Calculated properties

crystal  symmetry  case  method  remark  result  lab value
ZnTiO2Cl2  -  two-dimensional structure  SCAN  doubtful  ionization potential (IP) 7.9 eV  -
rhombohedral Ga2SbBi  R3m  Te_Bi center, doped with 14.3% tellurium  GGA-PBE  -  cell length a 4.478 angstrom; unit cell dimension c 22.05 angstrom; mean dopant-site bond length (CN = 4) 2.803 angstrom; lattice volume change on a per-atom basis 0.558 %  -
cubic Rb2CrF6  Fm-3m  -  MACE-MPA-0 (machine-learned potential)  -  mean atomic volume 21 Å3/atom  volume = 17.20 Å³/atom (diffraction)
C15 NbCr2  Fd-3m  W substituting for Cr, 1 in 16  LDA  doubtful  density of states within about 0.4 eV of the Fermi energy 1.037 states/eV per atom  -
monoclinic ordered W0.5Mo0.5Se2  C2/m  -  LDA  doubtful: it includes the strain energy of another functional's geometry  E_form -0.7 eV atom⁻¹  -
orthorhombic Ru4CoNiAl6  Cmmm  -  GGA-PBEsol  -  cell length a 4.115 angstrom; unit cell dimension b 12.36 angstrom; unit cell dimension c 5.987 angstrom  -
tetragonal tin (Sn)  I4/mmm  -  GGA-PBEsol  -  stiffness matrix element C44 14.75 GPa  -
Fe2CoNiB4  Pm  Ga substituting for Fe (site 2 of 2), 25% Ga  GGA-PBE  -  density of states within about 0.4 eV of the Fermi energy 0.473 states/eV per atom; total spin magnetic moment of the cell 0.006 μB; largest atomic spin magnetic moment 0.008 μB; electron spin polarization in an energy window around EF -1.69 %  -
rhombohedral K4ZnPAs  R3m  (11-20) face, film thickness 11.3 Å  MS2  -  electron affinity (EA) 2.0 eV  -
orthorhombic bismuth selenide (Bi2Se3)  Pnma  -  PET-OMat-S (machine-learned potential)  -  mean atomic volume 30 Å3/atom  volume = 28.11 Å³/atom (diffraction)
MnPtS4  P2/m  sheet, 2 layers  LDA (VWN)+U  -  net magnetization 0.5 μB per atom  -
orthorhombic WSnTe4  Imma  (110) face, film thickness 5.6 Å  r²SCAN  -  density of states within about 0.2 eV of the Fermi energy 0.461 states/eV per atom  -
half-Heusler ZrCoSb  -  -  GGA-PBE  doubtful  orientationally averaged electronic relative permittivity εr,∞ 18.64; n∞ (orientational average) 4.317  -
Rb3PtO2  P42/mnm  (100) surface, 13.0 Å film  GGA-PBE  -  vacuum work function 2.0 eV  -
trigonal ordered Cd0.25Zn0.75O  P3m1  neutral V_O center (site 3 of 4), supercell of 32 atoms  r²SCAN  -  calculated largest Eg near the Fermi energy 1.229 eV; calculated gap between the highest occupied and lowest unoccupied levels 1.229 eV  Cd0.25Zn0.75O (alloy, P63mc): band gap = 2.46 eV (film, near-band-edge luminescence)
iridium oxide (IrO2)  -  thin film exposing the (100) face, ca. 11 Å thick, outermost oxygen exchanged for sulfur  r2SCAN+SOC  -  density of states within about 0.2 eV of the Fermi energy 0.574 states/eV per atom  -
monoclinic MnFeGaAs  P2_1  -  GGA-PBEsol  -  density of states within about 0.2 eV of the Fermi energy 0.661 states/eV per atom; electron spin polarization in an energy window around EF -54.81 %; largest atomic spin magnetic moment 1.841 μB  -
Hf3S4Se2  -  vanadium atom occupying a Hf lattice site (next to 5 S and 1 Se) in a sheet, 1-in-9 replacement  PW91  -  vacuum work function 5.8 eV  -
hexagonal CoAg  P6_3/mmc  -  GGA-PBEsol  -  calculated bandgap 0.0 eV  -
chalcopyrite silver gallium sulfide  -  As_S center, 1-in-16 replacement  GGA-PBEsol  -  total spin magnetic moment of the cell 1 μB; largest atomic spin magnetic moment 0.189 μB  -
bcc molybdenum  -  Hf_Mo center, 1-in-32 replacement  GGA-PBE  -  substitutional energy -0.4 eV  -
trigonal Cd3Hg2ZnTe6  P3m1  -  PET-OMat-S (machine-learned potential)  -  bulk elastic modulus 34 GPa  -
rhombohedral zirconium nitride chloride (ZrNCl)  R-3m  neutral Cl_i center, supercell of 24 atoms  PBE+D3(BJ)  -  largest displacement magnitude among host-lattice atoms 0.518 angstrom  -
tetragonal TlGaSeTe  P4/mbm  (100) face, film thickness 4.2 Å  PET-OMat-S (machine-learned potential)  -  surface formation energy 0.1 J/m2  -